TiSi2C3 (P3m1, no. 156), -2% uniaxial strain parallel to [0001] by r2SCAN => cell volume per atom 11 Å^3/atom
intermetallic HfCu6Ga (P4/mmm, no. 123) by PET-OMat-S (machine-learned potential) => cell volume per atom 14 Å^3/atom
HP3-SiS2 by PET-OMAD-S (machine-learned potential) => cell volume per atom 22 Å^3/atom [measured: volume 21.34 Å³/atom (diffraction)]
intermetallic Ti3Cu2 (I4/mmm, no. 139) by mBEEF => cell volume per atom 15 Å^3/atom
Cs3Au2I (Immm) by LDA => cell volume per atom 45 Å^3/atom
In2PAs (P3m1) by LDA => cell volume per atom 26 Å^3/atom
ordered In0.5Ga0.5S (C2/c, no. 15) by r2SCAN => cell volume per atom 25 Å^3/atom
In3Ga5Se5S3 (P3m1, no. 156), under 1 GPa pressure by rVV10 => cell volume per atom 25 Å^3/atom
Ag4HClBr2 (P2/m, no. 10) by SOGGA => cell volume per atom 19 Å^3/atom
W2CrSe4Te2 (P3m1, no. 156) by vdW-DF3-opt2 (remark: not the ground state; doubtful) => cell volume per atom 22 Å^3/atom
CaSO4 (I4_1/amd, no. 141) by LDA => cell volume per atom 12 Å^3/atom [measured: CaSO4 (Cmcm): volume 12.63 Å³/atom (diffraction)]
intermetallic YbPdCu4 (F-43m, no. 216) by MACE-MPA-0 (machine-learned potential) => cell volume per atom 15 Å^3/atom
Li2InGaSe4 (lithium indium gallium selenide) (I-4, no. 82), under 6 GPa pressure by PBEsol => cell volume per atom 21 Å^3/atom
ZrSnO4 (zirconium tin oxide) (C2/c, no. 15) by PBEsol => cell volume per atom 11 Å^3/atom
delafossite AgAlO2 (R-3m), +1.6% biaxial strain in the (10-10) plane by TM => cell volume per atom 11 Å^3/atom [measured: unstrained AgAlO2 (P63/mmc): volume 11.09 Å³/atom (diffraction)]
ZrCo2Sb2 (zirconium cobalt antimonide) (I4/mmm, no. 139) by r²SCAN+rVV10 => cell volume per atom 18 Å^3/atom
MgGeN2 (R3m, no. 160), +0.5% uniaxial strain parallel to [0001] by PET-MAD-S 1.6 (machine-learned potential) => cell volume per atom 12 Å^3/atom
B2AsN (P-4m2, no. 115) by r²SCAN+D4 => cell volume per atom 9 Å^3/atom
MgO (magnesium oxide) (Fm-3m, no. 225), biaxially strained by +3.6% in the (110) plane by LDA => cell volume per atom 10 Å^3/atom [measured: unstrained MgO (Fm-3m): volume 9.34 Å³/atom (diffraction)]
CdAl2Se4 (cadmium aluminum selenide) (Cccm, no. 66) by BLYP => cell volume per atom 28 Å^3/atom [measured: CdAl2Se4 (I-4): volume 25.20 Å³/atom (diffraction)]
intermetallic Fe3MoAl2 (P3m1, no. 156) by EAM (force field) => cell volume per atom 14 Å^3/atom
Co2Fe3 (C2/m), +2.4% biaxial strain in the (001) plane by HSE06 => cell volume per atom 12 Å^3/atom
Al2BiAsTe4 (P2/m, no. 10) by LDA => cell volume per atom 26 Å^3/atom
Sc2CdO4 (scandium cadmium oxide) (R3m, no. 160) by TM => cell volume per atom 13 Å^3/atom